Calculated properties

compound, symmetry, system, method, remark, result, measured
perovskite ScHoO3, -, -, an optimally tuned hybrid, 4f levels left out, theoretical electronic band gap 7.17 eV, "ScHoO3 (Pnma): band gap 5.95 eV (film, ellipsometry)"
CuRh3, #139, -, r2SCAN, -, enthalpy of formation 0.03 eV atom⁻¹, -
Bi2NdO4Cl, #123, carriers: electrons, "HSE06 with spin-orbit coupling where it matters, over all directions", without spin-orbit coupling, average electron effective mass 0.30 m₀, -
Co2FeMn, #225, -, r2SCAN, -, hyperbolic bandwidth 0.00 eV; metric chroma (C*) 2; L* 80; CIE a* 1; b* value -1; plasma energy (minimum over polarisation directions) 3.36 eV, -
Sr2F5, #160, (0001) surface plane, r2SCAN, -, surface energy per unit area 0.31 J/m², -
Ca2NiSi, R3m, -, r2SCAN, -, hyperbolic bandwidth 0.21 eV; metric chroma (C*) 7; L* 76; CIE a* 7; b* value 1; plasma energy (minimum over polarisation directions) 2.23 eV, -
BiSbTe3, R3m, -, r2SCAN+rVV10, -, r2SCAN Boltzmann-transport lattice thermal conductivity κl along the best-conducting direction at room temperature 1.84 W/(m K), -
TaZr2C, #166, -, r2SCAN, -, net spin moment 0.00 μB/atom, -
CrB-type CoY, #63, (010) surface plane, r2SCAN, -, surface energy per unit area 0.79 J/m², -
GaVO4, Cmcm, -, HSE06, -, theoretical smallest direct gap 4.99 eV; density 4.44 g/cm^3; E_hull (compound itself excluded from the hull) 32 meV/atom, -
InZn2AgS4, #121, -, DD-r2SCANH with spin-orbit coupling, -, theoretical electronic band gap 2.58 eV, Ag0.5In0.5ZnS2 (alloy): optical gap 1.95 eV (solid solution of ZnS and AgInS2)
ilmenite-type SnMgO3, #148, -, HSE06, -, lattice thermal conductivity along the most conductive direction at room temperature from the Boltzmann transport equation with HSE06 13.26 W/(m K), -